r²SCAN+rVV10 predicts that Li2SrGeTe4 [I-42m] has a shear modulus of 15 GPa and a Young's modulus of 38 GPa.

r2SCAN predicts that calcium tellurite [P2$_{1}$] has a shear modulus of 20 GPa and a Young's modulus of 49 GPa.

r2SCAN gives Ni$_{4}$Pu [C2/m] a shear modulus of 65 GPa and a Young's modulus of 171 GPa.

PBEsol gives CuTbAs$_{2}$ [P4/nmm] a shear modulus of 54 GPa and a Young's modulus of 139 GPa.

r²SCAN+U gives CrNaGe$_{2}$O$_{6}$ [C2/c] a shear modulus of 56 GPa and a Young's modulus of 141 GPa.

r2SCAN gives GaZnPS [Pmn2$_{1}$] a shear modulus of 45 GPa and a Young's modulus of 115 GPa.

r²SCAN+rVV10 gives ordered Mg$_{0.25}$Cd$_{0.5}$Zn$_{0.25}$Se [I$\bar{4}$2m] a shear modulus of 18 GPa and a Young's modulus of 48 GPa.

PBEsol predicts that Sr$_{4}$Se$_{3}$ [R$\bar{3}$m] has a shear modulus of 18 GPa and a Young's modulus of 46 GPa.

r²SCAN+rVV10 predicts that orthorhombic beryllium silicon nitride [Pna2$_{1}$] has a shear modulus of 188 GPa and a Young's modulus of 447 GPa.

r²SCAN+U+rVV10 gives Co$_{4}$Cu$_{3}$BiO$_{12}$ [Im$\bar{3}$] a shear modulus of 116 GPa and a Young's modulus of 297 GPa.

r2SCAN predicts that ScCu$_{3}$Se$_{3}$ [R$\bar{3}$] has a shear modulus of 33 GPa and a Young's modulus of 86 GPa.

r²SCAN+rVV10 gives Ag$_{2}$GeTeS$_{2}$ [Cc] a shear modulus of 12 GPa and a Young's modulus of 34 GPa.

r2SCAN gives Ni$_{8}$Ge$_{2}$B$_{3}$ [Pmmn] a shear modulus of 91 GPa and a Young's modulus of 240 GPa.

r²SCAN+rVV10 gives TiCuTlS$_{3}$ [Cmc2$_{1}$] a shear modulus of 24 GPa and a Young's modulus of 59 GPa.

r²SCAN+rVV10 predicts that Y4Cu2AuSb8 [P-4m2] has a shear modulus of 31 GPa and a Young's modulus of 83 GPa.

r2SCAN predicts that IrSb [P6$_{3}$/mmc] has a shear modulus of 68 GPa and a Young's modulus of 182 GPa.

r2SCAN gives RuSm$_{6}$O$_{12}$ [R$\bar{3}$] a shear modulus of 64 GPa and a Young's modulus of 167 GPa.

r2SCAN predicts that CuNiCoGe$_{2}$ [P3m1] has a shear modulus of 56 GPa and a Young's modulus of 149 GPa.

r2SCAN gives Sc2Cu17 [R-3m] a shear modulus of 46 GPa and a Young's modulus of 125 GPa.

r2SCAN gives Tl2O3 [R-3c] a shear modulus of 36 GPa and a Young's modulus of 100 GPa.

r2SCAN gives SnSi$_{2}$O$_{6}$ [C2/c] a shear modulus of 56 GPa and a Young's modulus of 140 GPa.

r2SCAN gives Er$_{2}$O$_{2}$Te [I4/mmm] a shear modulus of 46 GPa and a Young's modulus of 117 GPa.

r2SCAN predicts that orthorhombic palladium diselenide [Pbca] has a shear modulus of 19 GPa and a Young's modulus of 49 GPa.

r²SCAN+rVV10 gives ZrSn2Se4 [Pbam] a shear modulus of 12 GPa and a Young's modulus of 30 GPa.

r2SCAN predicts that SrMn2As2 [I4/mmm] has a shear modulus of 22 GPa and a Young's modulus of 58 GPa.

r2SCAN gives δ-tantalum(III) nitride [Fm$\bar{3}$m] a shear modulus of 120 GPa and a Young's modulus of 324 GPa. As measured, TaN (hcp) has a Young's modulus of 575.6 GPa.

r2SCAN predicts that C15 Co$_{2}$Nb [Fd$\bar{3}$m] has a shear modulus of 87 GPa and a Young's modulus of 230 GPa. Experimentally, it has a Young's modulus of 290 GPa (nanoindentation).

r2SCAN predicts that L10 MnPd [P4/mmm] has a shear modulus of 73 GPa and a Young's modulus of 188 GPa.

r²SCAN+rVV10 gives perovskite thulium cobaltite a shear modulus of 117 GPa and a Young's modulus of 301 GPa.

r²SCAN+rVV10 gives Ga5As3Se3 [Pmm2] a shear modulus of 32 GPa and a Young's modulus of 79 GPa.

r2SCAN gives NbTi$_{3}$N$_{4}$ [Pm$\bar{3}$m] a shear modulus of 191 GPa and a Young's modulus of 474 GPa.

r²SCAN+rVV10 gives InCu$_{2}$Te$_{3}$ [Cc] a shear modulus of 17 GPa and a Young's modulus of 47 GPa.